Ca3Cr2O8 (C2/c) by DFT-PBEsol => max. atomic moment 0.71 μ_B, μ0M 0.15 T, magnitude of the spin polarisation P at the Fermi energy 100 %, energetic preference for ferromagnetism over the lowest-lying alternative ordering 10 meV per magnetic atom
orthorhombic MnFeNS (Pna21) by DFT-r2SCAN => max. atomic moment 3.41 μ_B, μ0M 0.00 T
orthorhombic CuGe2O5 (Pmma) by DFT-HSE06 => max. atomic moment 0.77 μ_B, μ0M 0.00 T, energetic preference for ferromagnetism over the lowest-lying alternative ordering -11 meV per magnetic atom
Ru3O8 (Pmma) by DFT-r2SCAN => max. atomic moment 0.70 μ_B, μ0M 0.00 T, magnitude of the spin polarisation P at the Fermi energy 0.00 %, energetic preference for ferromagnetism over the lowest-lying alternative ordering -21 meV per magnetic atom
monoclinic Cu3HfO4 (C2/m) by r2SCAN+U => max. atomic moment 0.67 μ_B, μ0M 0.00 T, energetic preference for ferromagnetism over the lowest-lying alternative ordering -6 meV per magnetic atom
orthorhombic Zr2TiS3Cl3 (Pmmn) by r2SCAN+rVV10 => max. atomic moment 0.64 μ_B, μ0M 0.00 T, magnitude of the spin polarisation P at the Fermi energy 0.00 %, energetic preference for ferromagnetism over the lowest-lying alternative ordering -11 meV per magnetic atom
hexagonal Tb3YN2 (P63/mmc) by DFT-r2SCAN (remark: 4f moments left out) => max. atomic moment 0.32 μ_B, μ0M 0.00 T, magnitude of the spin polarisation P at the Fermi energy 0.00 %, energetic preference for ferromagnetism over the lowest-lying alternative ordering -8 meV per magnetic atom
triclinic RbTlCr2V6O16 (P1) by r2SCAN+U (remark: the magnetic order is undecided) => max. atomic moment 2.39 μ_B, μ0M 0.47 T, energetic preference for ferromagnetism over the lowest-lying alternative ordering 1 meV per magnetic atom
triclinic Zn5Be4Fe3Si6O24 (P1) by r2SCAN+U (remark: the magnetic order is undecided) => max. atomic moment 3.38 μ_B, μ0M 0.30 T, energetic preference for ferromagnetism over the lowest-lying alternative ordering 0.0 meV per magnetic atom
MnOs3Al2 (P-3m1) by DFT-r2SCAN => max. atomic moment 2.80 μ_B, μ0M 0.00 T, magnitude of the spin polarisation P at the Fermi energy 0.00 %, energetic preference for ferromagnetism over the lowest-lying alternative ordering -57 meV per magnetic atom
tetragonal Ca8FeGe (P4/nmm) by DFT-r2SCAN => max. atomic moment 2.74 μ_B, μ0M 0.00 T, magnitude of the spin polarisation P at the Fermi energy 0.00 %, energetic preference for ferromagnetism over the lowest-lying alternative ordering -119 meV per magnetic atom
rhombohedral V3ON (R-3) by DFT-r2SCAN => max. atomic moment 0.89 μ_B, μ0M 0.02 T, magnitude of the spin polarisation P at the Fermi energy 11 %, energetic preference for ferromagnetism over the lowest-lying alternative ordering -18 meV per magnetic atom
orthorhombic Bi2NiO6 (Pbcn) by r2SCAN+U => max. atomic moment 1.58 μ_B, μ0M 0.00 T, magnitude of the spin polarisation P at the Fermi energy 0.00 %, energetic preference for ferromagnetism over the lowest-lying alternative ordering -19 meV per magnetic atom
cubic Ba4Tc6O19 (I23) by DFT-r2SCAN (remark: the magnetic order is undecided) => max. atomic moment 0.66 μ_B, μ0M 0.00 T, energetic preference for ferromagnetism over the lowest-lying alternative ordering -24 meV per magnetic atom
GdCuO2 (I41/amd) by DFT-r2SCAN => max. atomic moment 6.85 μ_B, μ0M 0.00 T, energetic preference for ferromagnetism over the lowest-lying alternative ordering -5 meV per magnetic atom
Cu3Au-type Mn3Sb by DFT-r2SCAN => max. atomic moment 4.00 μ_B, μ0M 0.57 T, magnitude of the spin polarisation P at the Fermi energy 49 %, energetic preference for ferromagnetism over the lowest-lying alternative ordering -119 meV per magnetic atom
tetragonal Cr3Al2Ge4 (I4/mmm) by DFT-r2SCAN => max. atomic moment 3.25 μ_B, μ0M 0.00 T, magnitude of the spin polarisation P at the Fermi energy 0.00 %, energetic preference for ferromagnetism over the lowest-lying alternative ordering -167 meV per magnetic atom
Ca2AgNi2V3O12 (P21/c) by r2SCAN+U => max. atomic moment 1.70 μ_B, μ0M 0.00 T, energetic preference for ferromagnetism over the lowest-lying alternative ordering -5 meV per magnetic atom
orthorhombic TiTaO4 (Pmn21) by DFT-r2SCAN (remark: the magnetic order is undecided) => max. atomic moment 0.46 μ_B, μ0M 0.17 T, magnitude of the spin polarisation P at the Fermi energy 76 %, energetic preference for ferromagnetism over the lowest-lying alternative ordering 3 meV per magnetic atom
orthorhombic Ni2SiO4 (Pnma) by r2SCAN+U => max. atomic moment 1.72 μ_B, μ0M 0.00 T, energetic preference for ferromagnetism over the lowest-lying alternative ordering -4 meV per magnetic atom; vs measured: ordered moment 2.08 μB (for Ni, the larger of two sites' moments, at 2 K, by neutron diffraction, on a powder)
VMn7Co4Zn2Ga2 (P-42m) by DFT-r2SCAN => max. atomic moment 3.48 μ_B, μ0M 0.24 T, magnitude of the spin polarisation P at the Fermi energy 75 %
monoclinic DyFe3Te4 (C2/m) by DFT-r2SCAN (remark: 4f moments left out) => max. atomic moment 3.06 μ_B, μ0M 0.00 T, magnitude of the spin polarisation P at the Fermi energy 0.00 %, energetic preference for ferromagnetism over the lowest-lying alternative ordering -92 meV per magnetic atom
Ra4SnBi (P4/mmm) by DFT-r2SCAN => max. atomic moment 0.04 μ_B, μ0M 0.03 T, magnitude of the spin polarisation P at the Fermi energy 79 %
Fe8Co3Au (P4/nmm) by DFT-r2SCAN (remark: the magnetic order is undecided) => max. atomic moment 3.14 μ_B, μ0M 2.22 T, magnitude of the spin polarisation P at the Fermi energy 36 %, energetic preference for ferromagnetism over the lowest-lying alternative ordering 1 meV per magnetic atom